At the PBEsol level, NaTbO$_{2}$ in R-3m shows a mean atomic volume of 13.9 Å³/atom.
According to HSE06, Sc$_{6}$Ru$_{3}$Pd$_{2}$ in Immm has a mean atomic volume of 18.0 Å³/atom.
At the r2SCAN level, Mg$_{4}$RhPd$_{2}$Ag in R-3m ((11-20)-plane biaxial strain: +1.5%) shows a mean atomic volume of 16.2 Å³/atom.
According to PBEsol, Rh$_{3}$Pt$_{4}$ in Immm (uniaxial strain ε = -1.2% along [001]) has a mean atomic volume of 14.3 Å³/atom.
According to r2SCAN+rVV10, C$_{2}$H$_{4}$N$_{4}$ in P2$_{1}$/c has a mean atomic volume of 9.9 Å³/atom. When it is measured, the volume is 8.89 Å³/atom (293 K, diffraction).
At the N12 level, V$_{4}$ZrC$_{4}$ in I4/m shows a mean atomic volume of 10.3 Å³/atom.
At the r2SCAN level, In$_{2}$Al$_{4}$PSb$_{5}$ in Cm ((001)-plane biaxial strain: -2.4%) shows a mean atomic volume of 28.7 Å³/atom.
At the BLYP level, CdZn3Se4 in P-4m2 shows a mean atomic volume of 25.9 Å³/atom.
According to rVV10, TaMo$_{3}$Se$_{6}$Te$_{2}$ in Cm (uniaxial strain ε = -2% along [100]) has a mean atomic volume of 22.7 Å³/atom.
According to HSE06, V$_{2}$MoTiN$_{4}$ in P-6m2 has a mean atomic volume of 9.0 Å³/atom.
According to PBEsol, NbMoCo in Cm (Cm configuration) has a mean atomic volume of 14.4 Å³/atom.
According to r2SCAN+rVV10, Co$_{3}$Pd$_{2}$Si$_{5}$ in P4/mmm has a mean atomic volume of 11.7 Å³/atom.